First-principles data

## SrFeCO2 in P4/mmm, spins alternating (110) planes
DFT-PBE results
electronic density of states near the Fermi level (within about 0.4 eV): 0.520 states/eV per atom
largest atomic spin magnetic moment: 1.575 Bohr magnetons
relative energy vs. the run started from ferromagnetic order: 147.4 meV per Fe atom

## Si2CGe in Cm, +1% uniaxial strain along [100]
DFT-r2SCAN results
electronic density of states near the Fermi level (within about 0.4 eV): 0.168 states/eV per atom
E_strained − E_unstrained: 0.882 meV/atom
uniaxial stress σ (positive in tension): 1.993 GPa

## monoclinic NbTi5N6 in C2/m
DFT-PBEsol results
electronic density of states near the Fermi level (within about 0.4 eV): 0.414 states/eV per atom

## orthorhombic Ti2ZrHfSi8 in Amm2
DFT-PBE results
electronic density of states near the Fermi level (within about 0.4 eV): 0.273 states/eV per atom

## cubic Al2V3N in P4132
TPSS results
electronic density of states near the Fermi level (within about 0.4 eV): 0.581 states/eV per atom

## tetragonal NiMnH4 in P4/mmm
DFT-PBEsol results
electronic density of states near the Fermi level (within about 0.4 eV): 0.335 states/eV per atom

## Pd4GeSi3 in P21/m
DFT (LDA) results
electronic density of states near the Fermi level (within about 0.4 eV): 0.269 states/eV per atom

## NaGe5 in P-421m, +1% uniaxial strain along [110]
r2SCAN+rVV10 results
electronic density of states near the Fermi level (within about 0.4 eV): 0.183 states/eV per atom

## hexagonal VNbTiN3 in P-6m2, P-6m2 site ordering, fraction of unlike pairs = 0%
WC results
electronic density of states near the Fermi level (within about 0.4 eV): 0.451 states/eV per atom

## orthorhombic Al3NiRu2 in Pmmm, +1.5% [100] uniaxial strain
DFT-PBE results
electronic density of states near the Fermi level (within about 0.4 eV): 0.367 states/eV per atom
E_strained − E_unstrained: 2.208 meV/atom
uniaxial stress σ (positive in tension): 3.509 GPa

## monoclinic Mo4S3Te5 in Pm, +1.5% (001) biaxial strain
PBE+D3(BJ) results
electronic density of states near the Fermi level (within about 0.4 eV): 0.384 states/eV per atom
E_strained − E_unstrained: 4.862 meV/atom
mean in-plane stress σ∥ (positive = tensile): 2.504 GPa

## hexagonal manganese diboride in P6/mmm, +3% (0001) biaxial strain
r2SCAN+rVV10 results
electronic density of states near the Fermi level (within about 0.4 eV): 0.130 states/eV per atom
largest atomic spin magnetic moment: 3.142 Bohr magnetons
E_strained − E_unstrained: 26.74 meV/atom
mean in-plane stress σ∥ (positive = tensile): 17.29 GPa
measured: unstrained MnB2 (P6/mmm): ordered moment = 2.6 μB (for Mn, 77 K)

## rhombohedral Sn6Cu5Co in R-3, -1.5% (0001) biaxial strain
AM05 results
electronic density of states near the Fermi level (within about 0.4 eV): 0.430 states/eV per atom

## orthorhombic InB5As6 in Amm2
DFT (LDA) results
electronic density of states near the Fermi level (within about 0.4 eV): 0.088 states/eV per atom

## C14 Laves phase TiFe2 in P63/mmc
DFT-r2SCAN results
remark: doubtful
electronic density of states near the Fermi level (within about 0.4 eV): 0.685 states/eV per atom
DOS spin polarization near EF: -11.77 %
largest atomic spin magnetic moment: 2.204 Bohr magnetons
measured: ordered moment = 1.4 μB (for Fe, the largest, on the 6h site, at 4 K)

## orthorhombic palladium diselenide in Pbca
rVV10 results
electronic density of states near the Fermi level (within about 0.4 eV): 0.592 states/eV per atom
G_VRH: 16.05 GPa
isotropic Young's modulus in the Voigt–Reuss–Hill (VRH) scheme: 45.20 GPa
Poisson's ratio νH in the Hill approximation: 0.408
aggregate compressional wave velocity VP: 3.873 km s⁻¹
speed of sound (shear waves, polycrystal): 1.525 km s⁻¹

## orthorhombic Ti2Zr3HfN6 in Amm2, +1.5% (001) biaxial strain
DFT-PBE results
electronic density of states near the Fermi level (within about 0.4 eV): 0.390 states/eV per atom
E_strained − E_unstrained: 8.647 meV/atom
mean in-plane stress σ∥ (positive = tensile): 8.225 GPa

## monoclinic Th2P2SeS in P21/m, at 2 gigapascals
DFT-r2SCAN results
electronic density of states near the Fermi level (within about 0.4 eV): 0.230 states/eV per atom

## monoclinic Co4RuSi10 in C2/m
DFT-r2SCAN results
electronic density of states near the Fermi level (within about 0.4 eV): 0.293 states/eV per atom

## hexagonal Rh6B2Sn5 in P-62m, +1.6% [11-20] uniaxial strain
DFT-PBE results
electronic density of states near the Fermi level (within about 0.4 eV): 0.307 states/eV per atom

## trigonal Al5InN5Sb in P3m1, -2% (0001) biaxial strain
DFT-PBEsol results
electronic density of states near the Fermi level (within about 0.4 eV): 0.131 states/eV per atom
mean in-plane stress σ∥ (positive = tensile): -6.604 GPa

## hexagonal Sn3As4 in P63/m
DFT-PBEsol results
electronic density of states near the Fermi level (within about 0.4 eV): 0.299 states/eV per atom
stiffness matrix element C11: 41.81 GPa
stiffness matrix element C12: 24.02 GPa
stiffness matrix element C13: 19.95 GPa
stiffness matrix element C33: 60.24 GPa
stiffness matrix element C44: -6.71 GPa

## MoMnHgAl9 in P-6m2
DFT-r2SCAN results
electronic density of states near the Fermi level (within about 0.4 eV): 0.543 states/eV per atom

## cubic TaZr3Ba4O12 in Im-3m
DFT-PBE results
electronic density of states near the Fermi level (within about 0.4 eV): 0.149 states/eV per atom

## FeCoSn2 in P6/mmm, +1.2% biaxial strain in the (0001) plane
DFT-PBEsol results
electronic density of states near the Fermi level (within about 0.4 eV): 0.884 states/eV per atom
DOS spin polarization near EF: -11.79 %
largest atomic spin magnetic moment: 2.039 Bohr magnetons

## monoclinic SnSClI in Cm, lattice fixed to that of SnSeClI
PBE+D3 results
electronic density of states near the Fermi level (within about 0.4 eV): 0.221 states/eV per atom

## monoclinic NiPd5Co10 in Pm, +2% [001] uniaxial strain, lateral dimensions fixed
DFT-PBEsol results
electronic density of states near the Fermi level (within about 0.4 eV): 0.983 states/eV per atom
DOS spin polarization near EF: -68.18 %
largest atomic spin magnetic moment: 1.887 Bohr magnetons
E_strained − E_unstrained: 5.546 meV/atom
uniaxial stress σ (positive in tension): 7.192 GPa

## WGeSi in Ibam, +2.4% uniaxial strain along [010]
DFT-r2SCAN results
electronic density of states near the Fermi level (within about 0.4 eV): 0.152 states/eV per atom
E_strained − E_unstrained: 10.17 meV/atom
uniaxial stress σ (positive in tension): 9.435 GPa

## tetragonal PbCdZnO3 in P4mm, at 1.5 gigapascals
DFT-r2SCAN results
electronic density of states near the Fermi level (within about 0.4 eV): 0.043 states/eV per atom

## orthorhombic Pb4PtRh in Cmme
DFT-PBE results
remark: doubtful
electronic density of states near the Fermi level (within about 0.4 eV): 0.524 states/eV per atom

## orthorhombic WMoO5 in Fmm2
LAK results
electronic density of states near the Fermi level (within about 0.4 eV): 0.418 states/eV per atom

## orthorhombic W3NbSi8 in Cmmm, +1% [010] uniaxial strain
DFT (LDA) results
electronic density of states near the Fermi level (within about 0.4 eV): 0.237 states/eV per atom